{"formula": "Hf3Cr2N5", "sg": "R-3m", "xc": "PBEsol", "volume [Å³ per atom]": 10.1}
{"formula": "Mn3Co5", "sg": "Im-3m", "xc": "MEAM (force field)", "volume [Å³ per atom]": 11.3}
{"formula": "trigonal S5Se3VW3", "sg": "#156", "case": "+2% biaxial strain parallel to (0001)", "xc": "rev-vdW-DF2", "volume [Å³ per atom]": 19.3}
{"formula": "monoclinic Hf2N4TiZr", "sg": "#10", "case": "+1% biaxial strain parallel to (001)", "xc": "PET-OMAD-S (machine-learned potential)", "volume [Å³ per atom]": 11.1}
{"formula": "tetragonal I2Na4O", "sg": "#139", "xc": "SevenNet-l3i5 (machine-learned potential)", "volume [Å³ per atom]": 25.5, "experiment": "volume = 24.67 Å³/atom (diffraction)"}
{"formula": "Cu2AuSn", "sg": "F-43m", "xc": "PBE", "volume [Å³ per atom]": 16.6}
{"formula": "monoclinic ordered Ge0.125Si0.875", "sg": "#8", "case": "0.5 GPa", "xc": "Tersoff (force field)", "volume [Å³ per atom]": 20.2}
{"formula": "tetragonal GaLiP2Sr", "sg": "#119", "case": "+2% strain applied along the [110] axis", "xc": "SevenNet-l3i5 (machine-learned potential)", "volume [Å³ per atom]": 20.3}
{"formula": "rhombohedral Ge5Si9", "sg": "#160", "case": "-1.5% strain applied along the [0001] axis", "xc": "LDA", "volume [Å³ per atom]": 20.5}
{"formula": "orthorhombic AgH8InRb4", "sg": "#65", "xc": "WC", "volume [Å³ per atom]": 22.0}
{"formula": "Hf3TiS8", "sg": "P2/m", "case": "+0.75% biaxial strain in the (001) plane", "xc": "PBE+D3(BJ)", "volume [Å³ per atom]": 20.9}
{"formula": "cubic CuNi", "sg": "#221", "xc": "PBEsol", "volume [Å³ per atom]": 10.8}
{"formula": "trigonal ordered Sn0.25Si0.25Ge0.5", "sg": "#156", "case": "+3% biaxial strain parallel to (0001)", "xc": "GFN1-xTB (tight binding)", "volume [Å³ per atom]": 26.7}
{"formula": "rhombohedral indium fluoride (InF3)", "sg": "#167", "case": "4 GPa", "xc": "r²SCAN", "volume [Å³ per atom]": 13.1, "experiment": "InF3 (R-3c) at ambient pressure: volume = 15.19 Å³/atom (diffraction)"}
{"formula": "Heusler MnRh2Sn", "xc": "PBE", "volume [Å³ per atom]": 15.6, "experiment": "volume = 15.20 Å³/atom (diffraction)"}
{"formula": "orthorhombic Cd2MgSe3", "sg": "#71", "xc": "PBEsol", "volume [Å³ per atom]": 21.8}
{"formula": "monoclinic Al5CoNi", "sg": "#8", "xc": "MACE-MPA-0 (machine-learned potential)", "volume [Å³ per atom]": 13.8}
{"formula": "AlB3N4", "sg": "Imm2", "case": "at 2 GPa", "xc": "rVV10", "volume [Å³ per atom]": 9.8}
{"formula": "ZnTe", "sg": "F-43m", "xc": "PBE", "volume [Å³ per atom]": 29.6, "experiment": "volume = 28.08 Å³/atom (diffraction)"}
{"formula": "tetragonal AlC2MgNi6", "sg": "#123", "case": "-1.5% biaxial strain parallel to (001)", "xc": "PET-OMAD-S (machine-learned potential)", "volume [Å³ per atom]": 10.4}
{"formula": "trigonal Ge7Si5", "sg": "#156", "xc": "PET-OMAD-S (machine-learned potential)", "volume [Å³ per atom]": 21.5}
{"formula": "tetragonal AgAu2Sb2", "sg": "#139", "xc": "PET-MAD-S 1.6 (machine-learned potential)", "volume [Å³ per atom]": 23.0}
{"formula": "HgMnSe2", "sg": "R3m", "xc": "PET-OMat-S (machine-learned potential)", "volume [Å³ per atom]": 28.1}
{"formula": "trigonal CaGa2H2", "sg": "#164", "xc": "PET-OMat-S (machine-learned potential)", "volume [Å³ per atom]": 14.4}
{"formula": "cubic CaO6Sn2Sr", "sg": "#225", "xc": "SCAN", "volume [Å³ per atom]": 13.2}
{"formula": "trigonal CN5TaW5", "sg": "#156", "xc": "PET-OMAD-S (machine-learned potential)", "volume [Å³ per atom]": 10.4}
{"formula": "B2 nickel monoaluminide", "case": "+0.75% biaxial strain parallel to (111)", "xc": "rSCAN", "volume [Å³ per atom]": 11.8, "experiment": "unstrained NiAl (Pm-3m): volume = 11.96 Å³/atom (diffraction)"}
{"formula": "GaP", "sg": "P63/mmc", "xc": "rev-vdW-DF2", "volume [Å³ per atom]": 24.7, "experiment": "GaP (F-43m): volume = 20.24 Å³/atom (diffraction)"}
{"formula": "trigonal AlBiSb2Te5", "sg": "#156", "xc": "LDA", "volume [Å³ per atom]": 29.9}
{"formula": "ScYN2", "sg": "P3m1", "xc": "PBE", "volume [Å³ per atom]": 15.6}
{"formula": "hexagonal FeNi", "sg": "#187", "case": "-1.6% strain applied along the [1-100] axis", "xc": "PBE", "volume [Å³ per atom]": 11.2, "experiment": "unstrained FeNi (P4/mmm): volume = 11.49 Å³/atom (diffraction)"}
{"formula": "monoclinic Ga3In3S2Se4", "sg": "#8", "case": "-1% strain applied along the [100] axis", "xc": "SevenNet-0+D3(BJ) (machine-learned potential)", "volume [Å³ per atom]": 26.2}